InZr3C2 (P63/mmc): theory against experiment

Lattice constant c. Calculations give 20.39 Å with r2SCAN meta-GGA. Experiment gives 20.252 Å.

Lattice constant a. Calculations give 3.364 Å with r2SCAN meta-GGA. Experiment gives 3.352 Å.